Computed values

[HSE06] SrEuAu2Zn4Ge2 (space group #38): calculated band gap = 0.00 eV
[HSE06] Pd4Ni2Pt3 intermetallic (space group #42): calculated band gap = 0.00 eV
[r2SCAN] HfTiNi2Si2 (hafnium titanium nickel silicide) (space group #160), (11-20) face, thickness t = 9.9 Å (remark: doubtful: the gap is so narrow that the bands may be crossed or inverted): calculated band gap = 0.04 eV
[PBEsol] rhombohedral barium cerate (space group #167), (11-20) face, thickness t = 6.2 Å: calculated band gap = 2.24 eV; vs lab value: bulk BaCeO3 (Pnma): optical gap 3.1 eV (powder, onset of absorption edge, air-annealed, optical transmission)
[AM05] Rh6Zn5B (space group Immm), (001) surface, 18.4 Å film: calculated band gap = 0.00 eV
[mBEEF] Sc4IrNi2 (space group R-3m), (0001) surface, 14.4 Å film: calculated band gap = 0.00 eV
[r2SCAN] HfTa4N4 (space group I4/m): calculated band gap = 0.00 eV
[r2SCAN] AgAuPdSn intermetallic (space group #156), (11-20) face, thickness t = 4.6 Å: calculated band gap = 0.00 eV
[LDA] ScAsSe (space group Pnma): calculated band gap = 0.00 eV
[HSE06] Rb2OsO4 (rubidium osmium oxide) (space group #121): calculated band gap = 2.52 eV
[HSEsol] Nb4VC5 (niobium vanadium carbide) (space group #12), (110) face, thickness t = 11.8 Å: calculated band gap = 0.00 eV
[PBEsol] HfRhCuAl intermetallic (space group #216): calculated band gap = 0.00 eV
[HSE12] SbTeBr (space group #156), 2D sheet, 1-layer: calculated band gap = 2.13 eV
[HSEsol] RaSb2O6 (space group #162), (10-11) face, thickness t = 11.0 Å: calculated band gap = 4.08 eV
[PBEsol+DMFT] IrCo intermetallic (space group #62), (001) face, thickness t = 10.3 Å: calculated band gap = 0.00 eV
[PBEsol] strontium chromate (space group #74): calculated band gap = 2.63 eV; vs lab value: SrCrO4 (P21/c): band gap 2.44 eV (powder, UV-visible diffuse reflectance)
[PBEsol] RuNi2Cu2Al5 intermetallic (space group #123), (110) face, thickness t = 8.4 Å: calculated band gap = 0.00 eV
[r2SCAN] CaLaNiCu intermetallic (space group #38), (110) face, thickness t = 5.7 Å: calculated band gap = 0.00 eV
[HSE06] SrPbSe2 (strontium lead selenide) (space group #166), (11-20) face, thickness t = 6.5 Å: calculated band gap = 0.97 eV
[r2SCAN] Hf3Ir3GaGe2 (hafnium iridium gallium germanide) (space group #189), (10-10) face, thickness t = 11.3 Å: calculated band gap = 0.00 eV
[HSE06] RbNa2NiO2 (rubidium sodium nickel oxide) (space group #139), (100) face, thickness t = 9.3 Å: calculated band gap = 1.57 eV
[PBEsol] RhPt4 intermetallic (space group #87), (110) face, thickness t = 8.7 Å: calculated band gap = 0.00 eV
[HSE06] Li2TlMnBr6 (space group P-1), (100) surface, 20.8 Å film (remark: doubtful: the cells may differ in a second way, such as a distortion that only some of them made, so their differences needn't come from the stated change): calculated band gap = 0.54 eV
[PBE0] Cs2CdF4 (cesium cadmium fluoride) (space group #139): calculated band gap = 6.82 eV
[HSE06] ZrPtPdIn intermetallic (space group #216), (110) face, thickness t = 9.3 Å: calculated band gap = 0.00 eV
[PBEsol] AuGaSe2 (gold gallium selenide) (space group #33), (010) face, thickness t = 12.8 Å: calculated band gap = 1.07 eV
[HSE06] HgZn4Se3Te2 (space group #5): calculated band gap = 1.26 eV
[HSE12s] AlB2-type titanium diboride: calculated band gap = 0.00 eV; vs lab value: band gap 0 eV (a metal, no gap)
[optB88-vdW] Ta6Mo3W2Co intermetallic (space group #71): calculated band gap = 0.00 eV
[HSE06] AuSnSb (gold tin antimonide) (space group #198), (001) face, thickness t = 13.3 Å: calculated band gap = 0.00 eV
[r2SCAN] Sn4Bi2P (space group R-3m): calculated band gap = 0.00 eV
[HSE06] ZrNb2N (zirconium niobium nitride) (space group #129), (101) face, thickness t = 9.4 Å: calculated band gap = 0.00 eV